Crystal, Space group, System, Method, Volume [Å³/atom], lab value
4H-zinc sulfide, -, biaxially strained by +1.5% in the (0001) plane, DFT (LDA), 19.1, "unstrained ZnS (4-layer polytype, P63mc): volume = 19.81 Å³/atom (diffraction)"
Fe3Ni2, C2/m, "ε_[001] = -1.5%, uniaxial", SevenNet-0 (machine-learned potential), 11.2, -